Computed values

compound, symmetry, measured, theory, V(300 K) from PBEsol including phonons [Å³ per atom]
intermetallic LuThPd2, Amm2, -, "PBEsol, at 300 K with vibrations", 22.23
LuScO3, Pnma, -, "PBEsol, at 300 K with vibrations", 11.86
Ba2ClF3, P4/nmm, -, "PBEsol, at 300 K with vibrations", 21.34
wulfenite (PbMoO4), -, volume = 14.88 Å³/atom (diffraction), "PBEsol, at 300 K with vibrations", 14.98
Rb3Lu3Te2S4, P-3m1, -, "PBEsol, at 300 K with vibrations", 28.59
intermetallic Li3Pd4In4, Pm, -, "PBEsol, at 300 K with vibrations", 17.48
lanthanum nickel aluminum iodide (La8Ni4Al4I3), P-6m2, -, "PBEsol, at 300 K with vibrations", 29.47
BaBe3O4, P-62c, -, "PBEsol, at 300 K with vibrations", 10.85